AlB2-type scandium diboride, (0001) biaxial strain, ε = +0.8% by HSE12s -> V/N 10 A^3/atom [experiment: unstrained ScB2 (P6/mmm): volume = 10.08 Å³/atom (diffraction)]
trigonal Sr2H3Br (P-3m1) by r²SCAN+D3(BJ) -> V/N 18 A^3/atom
rhombohedral CdYAsSe (R3m) by GGA-PBEsol -> formation energy from the elements -0.8 eV per atom
ZrRuIrAl (Imm2) by HSE -> V/N 15 A^3/atom
cubic Rb3TeF (Pm-3m) by GGA-PBEsol -> V/N 33 A^3/atom
cubic LaPdP (F-43m) by PET-OMat-S (machine-learned potential) -> V/N 23 A^3/atom
rhombohedral BaAu (R-3m) by r²SCAN (remark: doubtful) -> D(E) averaged from about 0.2 eV below to about 0.2 eV above E_F 0.571 states/eV per atom, average Fermi velocity 4.007 10⁵ m/s, direction-averaged Drude plasma frequency 2.824 eV, c-axis unscreened plasma energy 2.762 eV
rhombohedral Pb3SnSe4 (R-3m), under biaxial strain of -3% in the (0001) plane, other dimensions fixed by r²SCAN -> elastic strain energy 20.02 meV atom⁻¹, mean biaxial stress (tension positive) -3.931 GPa